First-principles data

N3Ta4 (I4/mmm) (+1.6% uniaxial strain along [001]) was studied in DFT (LDA), where its volume per atom equals 11.5 Å^3/atom.

Within DFT-r2SCAN, Br4CdK2 (C2/m) is found to have a volume per atom of 31.9 Å^3/atom.

GeLi2S2Se2Th (P2/m) was studied in DFT-PBEsol, where its volume per atom equals 21.5 Å^3/atom.

zinc-blende cadmium(II) telluride (-2% biaxial strain in the (110) plane) was studied in bond-order (force field), where its volume per atom equals 33.3 Å^3/atom. Experiment gives unstrained CdTe (F-43m) a volume of 34.01 Å³/atom (diffraction).

Within r2SCAN+SOC, Ga2La2Se3Te (Pm) is found to have a volume per atom of 26.1 Å^3/atom.

Within DFT (LDA), PbB2Se2S2 (C2) is found to have a volume per atom of 19.5 Å^3/atom.

CdHgTe2 (Pmc21) was studied in DFT-r2SCAN, where its volume per atom equals 35.4 Å^3/atom.

Cd4S3Te (Cm) was studied in DFT (LDA), where its volume per atom equals 26.5 Å^3/atom.

Within DFT-PBEsol, wurtzite GaSb (P63mc) is found to have a volume per atom of 28.5 Å^3/atom.

PbSeSn4Te4 (I4mm) (+3% biaxial strain in the (100) plane) was studied in DFT (LDA), where its volume per atom equals 31.3 Å^3/atom.

Within DFT-HSE06, C4Hf3V (Pm-3m) is found to have a volume per atom of 11.6 Å^3/atom.

Within DFT-PBEsol, CuGaGe (P4/nmm) is found to have a volume per atom of 16.2 Å^3/atom.

KS2Y (P-3m1) was studied in DFT (LDA), where its volume per atom equals 24.4 Å^3/atom. As measured, KS2Y (R-3m) has a volume of 25.54 Å³/atom (293 K, diffraction).

Within DFT-PBEsol, Al2LaPt2Zn (P-3m1) is found to have a volume per atom of 18.6 Å^3/atom.

Within DFT-r2SCAN, A15 IrMo3 (+2% uniaxial strain along [111]) is found to have a volume per atom of 15.4 Å^3/atom.

Within DFT-PBEsol, Ir5W (Cmmm) is found to have a volume per atom of 14.3 Å^3/atom.